## NaCl-type ScP
r²SCAN results
V/N: 19 Å^3/atom
experiment: volume 18.74 Å³/atom (diffraction)

## CsRbLi₂S₂ [P4mm]
LDA results
V/N: 23 Å^3/atom

## CdZnO₂ [I4̄2d]
r2SCAN+D3(BJ)-ATM results
V/N: 14 Å^3/atom

## Ti₂GaS [R3m]
HSEsol results
V/N: 15 Å^3/atom

## wurtzite CdSe [P63mc], +1% biaxial strain in the (10-10) plane
Stillinger-Weber (force field) results
V/N: 28 Å^3/atom
experiment: unstrained CdSe (P63mc): volume 28.05 Å³/atom (diffraction)

## ScRhAu₂ [P4/mmm], under uniaxial strain of -3% in the [110] direction
r²SCAN results
V/N: 16 Å^3/atom

## gamma'-MoC, P = 4 GPa
HISS results
V/N: 10 Å^3/atom

## MgLa₂SiO₆ [C2/m]
GGA-PBEsol results
V/N: 11 Å^3/atom

## KCuSe [P-6m2]
vdW-DF results
V/N: 27 Å^3/atom
experiment: KCuSe (P63/mmc): volume 24.06 Å³/atom (diffraction)

## BaInAl2Ge [Imm2]
HSE06 results
V/N: 25 Å^3/atom

## CdCN2 [R-3m], -0.75% uniaxial strain along [11-20]
r²SCAN results
V/N: 13 Å^3/atom
experiment: unstrained CdCN2 (R-3m): volume 13.10 Å³/atom (diffraction)

## MgCd₃SSe₃ [R3m]
HSE06 results
V/N: 27 Å^3/atom

## LaW2Al4 [I4/mmm]
TPSS results
V/N: 18 Å^3/atom

## Al₂AsSb [P4̄m2], ε_biax = -2.4% in the (001) plane
r²SCAN results
V/N: 25 Å^3/atom

## Al₄N₃Sb [P3m1], P = 3 GPa
r2SCAN+SOC results
V/N: 14 Å^3/atom

## MgLuNS [P4/mmm]
PET-OMat-S+D3(BJ) (machine-learned potential) results
V/N: 15 Å^3/atom

## SrLi₂SiTe₄ [I4̄2m], ε_biax = +2.4% in the (001) plane
PBEsol+D3(BJ) results
V/N: 28 Å^3/atom

## SrPdAg4 [P-6m2]
r2SCAN+SOC results
V/N: 21 Å^3/atom

## CaAg₄Au [R3m]
HSE06 results
V/N: 20 Å^3/atom

## TiGa [Amm2]
PET-MAD-S 1.6 (machine-learned potential) results
V/N: 16 Å^3/atom

## Cu2Ga2Se3Te [C2]
SevenNet-l3i5 (machine-learned potential) results
V/N: 24 Å^3/atom

## W₃Mo [Fm3̄m]
MACE-MPA-0 (machine-learned potential) results
V/N: 16 Å^3/atom

## K₂HgSiS₄ [I4̄2m]
HISS+SOC results
V/N: 28 Å^3/atom

## BaCaPbBi [Pmmm]
HSE06 results
V/N: 35 Å^3/atom